Simulation summary

compound; symmetry; case; method; volume [Å³ per atom]; experiment
Na2TaNbO6; Imm2; -; DFT-HSE06; 12.3; -
B2PSb; R3m; at 4 GPa; PET-OMAD-S (machine-learned potential); 14.1; -
tetragonal Hf₂PdAu₃; P4mm; -; PET-OMat-S (machine-learned potential); 18.2; -
hexagonal MoReSi; P6̄2m; -; PET-OMAD-S (machine-learned potential); 13.9; -
MoRh; Cmmm; -; DFT-r2SCAN; 14.7; -
PbO; P63/mmc; -; optB88-vdW; 18.5; PbO (P4/nmm): volume 19.64 Å³/atom (2 K, diffraction)
rhombohedral Se; R3̄; P = 8 GPa; PET-MAD-S 1.6+D3(BJ) (machine-learned potential); 21.4; Se (R-3) at ambient pressure: volume 27.51 Å³/atom (diffraction)
trigonal AlB₂P₃; P3m1; P = 5 GPa; DFT-r2SCAN; 13.9; -
YZrAl6; P-6m2; -; DFT-r2SCAN; 18.2; -
tetragonal RbLiSe; P4/nmm; -; DFT (LDA); 24.4; -
rhombohedral BiAlF₆; R3̄; P = 16 GPa; PBEsol+D3; 10.7; -
monoclinic Zr₂P₂O; C2/m; -; DFT-HSE06; 18.7; -
triclinic BeCu₂SnSeS₃; P1; -; DFT-HSE06; 19.3; -
Nb2C; P-3m1; -2.4% uniaxial strain along [0001]; DFT-HSE06; 13.7; -
orthorhombic Ti₃GaB₄; Pmmm; -; DFT-r2SCAN; 10.2; -
orthorhombic BaScAgS₂Se; Cmcm; P = 1 GPa; PET-OMAD-S (machine-learned potential); 22.6; -
monoclinic Al₂In₂PAsSb₂; Cm; -; DFT (LDA); 27.1; -
trigonal AlBNP; P3m1; -2% strain applied along the [11̄00] axis; DFT-r2SCAN; 11.3; -
orthorhombic HfTi₂Ag₂NiAl₃; Amm2; -; AM05; 15.9; -
monoclinic InGaAsP; Cc; -; DFT-r2SCAN; 24.1; -
monoclinic CdHg₂ZnTe₃S; Pm; -; MACE-MPA-0 (machine-learned potential); 32.5; -
rhombohedral ordered Sn₀.₂₅Ge₀.₇₅; R3̄m; -; DFT-HSE06; 25.9; -
orthorhombic Ba₂SiO₄; Fddd; -; r2SCAN+D3(BJ)-ATM; 17.3; Ba2SiO4 (Pnma): volume 15.84 Å³/atom (diffraction)
rhombohedral SbInO₃; R3c; -; DFT-HSE06; 15.9; -
cubic BaSrNb₂O₆; Fm3̄m; -; DFT-r2SCAN; 13.5; -
orthorhombic Pd₄Ag₄AlGa; Cmmm; -; PET-OMAD-S (machine-learned potential); 15.2; -
rhombohedral KZn₂BO₃Cl₂; R32; -; DFT-HSE06; 21.2; -
monoclinic InGa₂Te₂Se; Cm; biaxial ε_∥ = +3%, (001) plane; r2SCAN+D3(BJ); 32.0; -
TaMoIr2; Pmmm; -; DFT-r2SCAN; 15.3; -
beta-Mg₂Si; -; -1% strain applied along the [111] axis; vdW-DF3-opt2; 21.1; unstrained Mg2Si (Fm-3m): volume 21.34 Å³/atom (diffraction)
orthorhombic Mg₃Ir₂Cu; Cmmm; -; DFT-PBEsol; 14.7; -
tetragonal Hf₃ZrC₂N₂; P4mm; -; WC; 12.0; -